Simulation summary

According to PBEsol, tantalum titanium carbide (TaTi₃C₄) (Cmmm, No. 65) has a D(E) averaged from about 0.2 eV below to about 0.2 eV above EF of 0.239 states/eV per atom, a G_Hill of 212.7 GPa, an E_Hill of 511.4 GPa, a νH of 0.202, a longitudinal wave speed cL in a polycrystal of 8.661 km s⁻¹ and a polycrystalline transverse sound velocity of 5.291 km s⁻¹.

According to HSE06, the Sc-Rh-Pt compound ScRhPt₂ (P4/mmm, No. 123) (-1% [100] uniaxial strain) has a D(E) averaged from about 0.2 eV below to about 0.2 eV above EF of 0.593 states/eV per atom, an average Fermi velocity of 5.688 10⁵ m/s, a strain energy per atom of 1.124 meV per atom and an applied uniaxial stress (σ > 0 for tension) of -2.279 GPa.

At the sX-LDA level, ZrWSe3Te (P3m1) (at 4 GPa) shows a D(E) averaged from about 0.2 eV below to about 0.2 eV above EF of 0.363 states/eV per atom.

According to PBEsol, Ni3Zn3Ga (R-3m) (remark: doubtful) has a D(E) averaged from about 0.2 eV below to about 0.2 eV above EF of 0.342 states/eV per atom.

According to r²SCAN, Ta (tantalum) (Im3̄m, No. 229) (+2.4% strain along the [111] axis, no transverse cell relaxation) has a D(E) averaged from about 0.2 eV below to about 0.2 eV above EF of 1.328 states/eV per atom, an average Fermi velocity of 5.884 10⁵ m/s, an isotropically averaged Drude plasma energy of 8.583 eV, an unscreened plasma energy in the basal plane of 8.589 eV, an unscreened plasma frequency along c of 8.570 eV and a bulk resistivity × MFP, directional mean of 4.456 10⁻¹⁶ Ω m². In the lab, unstrained Ta (Im-3m) shows a plasma energy of 6.2 eV and a plasma energy of 7.2 eV (295 K, Drude fit).

According to vdW-DF3-opt2, IrSb (P63/mmc) has a D(E) averaged from about 0.2 eV below to about 0.2 eV above EF of 0.508 states/eV per atom and an average Fermi velocity of 7.058 10⁵ m/s.

According to r²SCAN, Sc4RuCo (I422) has a D(E) averaged from about 0.2 eV below to about 0.2 eV above EF of 0.914 states/eV per atom.

According to HSE06, potassium sodium zinc fluoride (K₂NaZnF₆) (I4/m, No. 87) (remark: doubtful: the average over energy may be far from the value at the Fermi level itself, and can even change the other way) has a D(E) averaged from about 0.2 eV below to about 0.2 eV above EF of 0.623 states/eV per atom.

According to rMS-RPBEl, the Nb-Mo-Pd compound NbMoPd (P4/nmm, No. 129) has a D(E) averaged from about 0.2 eV below to about 0.2 eV above EF of 0.646 states/eV per atom.

At the r2SCAN+SOC level, the Pt-Rh compound PtRh (P6̄m2, No. 187) shows a D(E) averaged from about 0.2 eV below to about 0.2 eV above EF of 1.842 states/eV per atom.

At the PBEsol level, silver boride (Ag₂B) (Pnnm, No. 58) (remark: doubtful: it relaxed to a cell whose proportions differ from the given one's by over 8%) shows a D(E) averaged from about 0.2 eV below to about 0.2 eV above EF of 0.422 states/eV per atom, an isotropically averaged Drude plasma energy of 7.285 eV and a bulk resistivity × MFP, directional mean of 8.043 10⁻¹⁶ Ω m².

According to AM05, the Hf-Cu-Al compound HfCuAl (P4/nmm, No. 129) has a D(E) averaged from about 0.2 eV below to about 0.2 eV above EF of 0.658 states/eV per atom.

According to rMS-RPBEl, the Pd-Ag compound PdAg₃ (Pm3̄m, No. 221) (remark: doubtful) has a D(E) averaged from about 0.2 eV below to about 0.2 eV above EF of 0.275 states/eV per atom.

According to rev-vdW-DF2, NbS (niobium monosulfide) (P6̄m2, No. 187) (-2% (101̄0) biaxial strain) has a D(E) averaged from about 0.2 eV below to about 0.2 eV above EF of 0.598 states/eV per atom, an average Fermi velocity of 5.728 10⁵ m/s, a strain energy per atom of 14.02 meV per atom and an average of the two in-plane principal stresses (tension taken as positive) of -7.413 GPa.

According to LDA, TaSi₄C₄Sn (P3m1, No. 156) has a D(E) averaged from about 0.2 eV below to about 0.2 eV above EF of 0.399 states/eV per atom.

At the WC level, the Cd-Zn-Ga compound CdZnGa₆ (P4/mmm, No. 123) shows a D(E) averaged from about 0.2 eV below to about 0.2 eV above EF of 0.359 states/eV per atom.

According to PBEsol+SOC, CoCrN2 (P63mc) (on the lattice of CoMoN2) has a D(E) averaged from about 0.2 eV below to about 0.2 eV above EF of 1.180 states/eV per atom, a maximum spin magnetic moment on a single atom of 1.959 μ_B and a max. abs. orbital moment on a single atom of 0.157 μ_B.

At the PBEsol level, Ca2Cu2In (Immm) shows a D(E) averaged from about 0.2 eV below to about 0.2 eV above EF of 0.454 states/eV per atom, an isotropically averaged Drude plasma energy of 4.372 eV and a bulk resistivity × MFP, directional mean of 16.98 10⁻¹⁶ Ω m².

At the BEEF-vdW level, molybdenum rhenium silicide (MoReSi) (P6̄2m, No. 189) shows a D(E) averaged from about 0.2 eV below to about 0.2 eV above EF of 0.538 states/eV per atom.

According to WC, C49-titanium disilicide (+2% (100) biaxial strain) has a D(E) averaged from about 0.2 eV below to about 0.2 eV above EF of 0.272 states/eV per atom.

At the PBEsol level, the Sr-Mg-Zn compound SrMg₂Zn₂ (C2/m, No. 12) shows a D(E) averaged from about 0.2 eV below to about 0.2 eV above EF of 0.634 states/eV per atom, a G_Hill of 14.50 GPa, an E_Hill of 38.35 GPa, an isotropically averaged Drude plasma energy of 5.266 eV, a bulk resistivity × MFP, directional mean of 12.05 10⁻¹⁶ Ω m² and a νH of 0.322.

According to PBEsol, the Ag-Cu-Ga compound AgCu₃Ga₂ (P3m1, No. 156) has a D(E) averaged from about 0.2 eV below to about 0.2 eV above EF of 0.293 states/eV per atom, an isotropically averaged Drude plasma energy of 8.141 eV, an unscreened plasma energy in the basal plane of 8.298 eV, an unscreened plasma frequency along c of 7.818 eV, a bulk resistivity × MFP, directional mean of 8.123 10⁻¹⁶ Ω m² and a ρλ figure of merit for basal-plane transport of 7.491 10⁻¹⁶ Ω m².

According to OFR2, HfSnSe₂Te₂ (P3̄m1, No. 164) (-3.6% strain along the [0001] axis, no transverse cell relaxation) has a D(E) averaged from about 0.2 eV below to about 0.2 eV above EF of 0.154 states/eV per atom.

According to r²SCAN, Ga₂Al₂N₃Sb (Cmm2, No. 35) has a D(E) averaged from about 0.2 eV below to about 0.2 eV above EF of 0.290 states/eV per atom, a G_Hill of 52.81 GPa, an E_Hill of 139.2 GPa, a νH of 0.318, a longitudinal wave speed cL in a polycrystal of 6.232 km s⁻¹ and a polycrystalline transverse sound velocity of 3.220 km s⁻¹.

According to WC, W2Nb3C5 (P-6m2) (on the lattice of W2Mo3C5) has a D(E) averaged from about 0.2 eV below to about 0.2 eV above EF of 0.475 states/eV per atom.

At the r2SCAN+rVV10 level, the Ru-Co-Ni-Al compound RuCoNiAl₃ (P4mm, No. 99) (+2% (001) biaxial strain) shows a D(E) averaged from about 0.2 eV below to about 0.2 eV above EF of 0.365 states/eV per atom, a strain energy per atom of 10.49 meV per atom and an average of the two in-plane principal stresses (tension taken as positive) of 6.828 GPa.

At the optB86b-vdW level, the Ti-Pd-Ag compound Ti₂PdAg (Fm3̄m, No. 225) shows a D(E) averaged from about 0.2 eV below to about 0.2 eV above EF of 1.585 states/eV per atom, an average Fermi velocity of 2.245 10⁵ m/s, a spin polarization ratio near the Fermi energy of 19.39 % and a maximum spin magnetic moment on a single atom of 0.418 μ_B.

At the PBEsol level, niobium vanadium aluminum nitride (Nb₂VAlN₂) (Imm2, No. 44) (remark: doubtful: the average over energy may be far from the value at the Fermi level itself, and can even change the other way) shows a D(E) averaged from about 0.2 eV below to about 0.2 eV above EF of 0.633 states/eV per atom.

According to OFR2, the Y-Cu-Au compound Y₂CuAu (Fm3̄m, No. 225) (keeping the Y₂CuGa lattice) has a D(E) averaged from about 0.2 eV below to about 0.2 eV above EF of 0.559 states/eV per atom and an average Fermi velocity of 4.893 10⁵ m/s.

According to r²SCAN, GeSn₆C (P3m1, No. 156) (+2.4% biaxial strain parallel to (0001), zero out-of-plane strain) has a D(E) averaged from about 0.2 eV below to about 0.2 eV above EF of 0.294 states/eV per atom, a strain energy per atom of 11.03 meV per atom and an average of the two in-plane principal stresses (tension taken as positive) of 2.464 GPa.

According to SCAN+rVV10, the Mg-Hf-Zr-Cu compound Mg₂HfZrCu₄ (P4/mmm, No. 123) has a D(E) averaged from about 0.2 eV below to about 0.2 eV above EF of 0.431 states/eV per atom.

According to PBEsol, PtAl4Si (R-3m) has a D(E) averaged from about 0.2 eV below to about 0.2 eV above EF of 0.306 states/eV per atom.